Pb2Zn2Se2TeS [P3m1]
functional: r2SCAN meta-GGA
remark: without LO-TO splitting
maximum zone-center phonon frequency (no LO-TO splitting): 286 1/cm

Al2AsSb [R3m], under +4.5% shear between [1-100] and [0001]
functional: PET-OMAD-S (machine-learned potential)
remark: without LO-TO splitting
maximum zone-center phonon frequency (no LO-TO splitting): 350 1/cm

Cd5Hg2S7 [R3m]
functional: PET-OMat-S (machine-learned potential)
remark: without LO-TO splitting
maximum zone-center phonon frequency (no LO-TO splitting): 280 1/cm

InAlO3 [I4/mcm], on the lattice of YAlO3
functional: SevenNet-0 (machine-learned potential)
remark: without LO-TO splitting
maximum zone-center phonon frequency (no LO-TO splitting): 712 1/cm

wurtzite zinc monoxide
functional: PBE+D3(BJ)
remark: without LO-TO splitting
maximum zone-center phonon frequency (no LO-TO splitting): 526 1/cm
measured: highest zone-centre phonon 552 cm⁻¹ (the silent B1 mode, at 10 K, by inelastic neutron scattering, on a single crystal)

rubidium lead cadmium bromide (Rb2PbCdBr6) [P4/mmm]
functional: PET-MAD-S 1.6 (machine-learned potential)
remark: without LO-TO splitting
maximum zone-center phonon frequency (no LO-TO splitting): 172 1/cm

GeWO5 [Amm2]
functional: PET-OMat-S (machine-learned potential)
remark: without LO-TO splitting
maximum zone-center phonon frequency (no LO-TO splitting): 847 1/cm

molybdenum hafnium titanium oxide (Mo2HfTiO8) [Immm]
functional: MACE-MPA-0 (machine-learned potential)
remark: without LO-TO splitting
maximum zone-center phonon frequency (no LO-TO splitting): 705 1/cm

GeSe, sheet
functional: DFT (PBE)
remark: without LO-TO splitting
maximum zone-center phonon frequency (no LO-TO splitting): 232 1/cm

TiWAl4 [Amm2]
functional: PET-OMAD-S (machine-learned potential)
remark: without LO-TO splitting
maximum zone-center phonon frequency (no LO-TO splitting): 365 1/cm

tungsten molybdenum silicide (WMo2Si6) [C222]
functional: r2SCAN meta-GGA
remark: without LO-TO splitting
maximum zone-center phonon frequency (no LO-TO splitting): 423 1/cm

GaS, sheet, +1.5% biaxial strain in its plane
functional: CHGNet 0.3.0 (machine-learned potential)
remark: without LO-TO splitting
maximum zone-center phonon frequency (no LO-TO splitting): 228 1/cm

Sn3GeO8 [Cmmm]
functional: DFT (PBEsol)
remark: without LO-TO splitting
maximum zone-center phonon frequency (no LO-TO splitting): 755 1/cm

fluorite-type gold dialuminide, uniaxially strained by -0.8% along [001]
functional: DFT (PBEsol)
remark: without LO-TO splitting
maximum zone-center phonon frequency (no LO-TO splitting): 275 1/cm

MnAgAl4 intermetallic [I4/mmm]
functional: SevenNet-0 (machine-learned potential)
remark: without LO-TO splitting
maximum zone-center phonon frequency (no LO-TO splitting): 380 1/cm

D022-TiGa3 [I4/mmm]
functional: DFT (PBEsol)
remark: without LO-TO splitting
maximum zone-center phonon frequency (no LO-TO splitting): 273 1/cm

W3Ge2Si4 [Cm]
functional: PET-OMat-S (machine-learned potential)
remark: without LO-TO splitting
maximum zone-center phonon frequency (no LO-TO splitting): 392 1/cm

TiS2 [P-3m1]
functional: PBE+D3(BJ)
remark: without LO-TO splitting
maximum zone-center phonon frequency (no LO-TO splitting): 381 1/cm

strontium zirconium niobium oxide (Sr2ZrNbO6) [P4/mmm]
functional: SevenNet-0 (machine-learned potential)
remark: without LO-TO splitting
maximum zone-center phonon frequency (no LO-TO splitting): 670 1/cm

cubic perovskite strontium titanium oxide
functional: DFT (PBE)
remark: without LO-TO splitting
maximum zone-center phonon frequency (no LO-TO splitting): 509 1/cm
measured: highest zone-centre phonon 544 cm⁻¹ (cubic perovskite, single crystal, 300 K, infrared ellipsometry)

TaMoCo4 intermetallic [P-6m2]
functional: MACE-MPA-0 (machine-learned potential)
remark: without LO-TO splitting
maximum zone-center phonon frequency (no LO-TO splitting): 317 1/cm

BAlP2 [P-4m2], under +4.5% shear between [110] and [001]
functional: PET-OMat-S (machine-learned potential)
remark: without LO-TO splitting
maximum zone-center phonon frequency (no LO-TO splitting): 667 1/cm

lead zirconate titanate 50/50 [P4/mmm]
functional: SevenNet-0 (machine-learned potential)
remark: without LO-TO splitting
maximum zone-center phonon frequency (no LO-TO splitting): 713 1/cm

hafnium(IV) selenide [P-3m1], under an applied pressure of 2 GPa
functional: PBE+D3(BJ)
remark: without LO-TO splitting
maximum zone-center phonon frequency (no LO-TO splitting): 227 1/cm

Be2RuPt intermetallic [P4/mmm], under an applied pressure of 6 GPa
functional: CHGNet 0.3.0 (machine-learned potential)
remark: without LO-TO splitting
maximum zone-center phonon frequency (no LO-TO splitting): 415 1/cm

yttrium scandium gallium nitride (Y2Sc2GaN5) [Cm]
functional: PET-OMat-S (machine-learned potential)
remark: without LO-TO splitting
maximum zone-center phonon frequency (no LO-TO splitting): 571 1/cm

GeSi3 [P3m1], under an applied pressure of 2 GPa
functional: Tersoff (force field)
remark: without LO-TO splitting
maximum zone-center phonon frequency (no LO-TO splitting): 533 1/cm
measured: Si0.75Ge0.25 (diamond-type random alloy, Fd-3m): highest zone-centre phonon 502 cm⁻¹ (film, 300 K, Raman scattering)

ZnSiTe3, 2D slab
functional: DFT (PBEsol)
remark: without LO-TO splitting
maximum zone-center phonon frequency (no LO-TO splitting): 346 1/cm

WMoS2Se2 [P-6m2], -2.4% biaxial strain in the (0001) plane
functional: rev-vdW-DF2
remark: without LO-TO splitting
maximum zone-center phonon frequency (no LO-TO splitting): 429 1/cm

Sn4Ge3Si5 [Cm]
functional: SevenNet-l3i5 (machine-learned potential)
remark: without LO-TO splitting
maximum zone-center phonon frequency (no LO-TO splitting): 389 1/cm

CdHgS2 [P3m1]
functional: DFT (PBEsol)
remark: without LO-TO splitting
maximum zone-center phonon frequency (no LO-TO splitting): 291 1/cm

GaAlBi2 intermetallic [P-4m2], under +4.5% shear between [100] and [001]
functional: DFT (PBE)
remark: without LO-TO splitting
maximum zone-center phonon frequency (no LO-TO splitting): 272 1/cm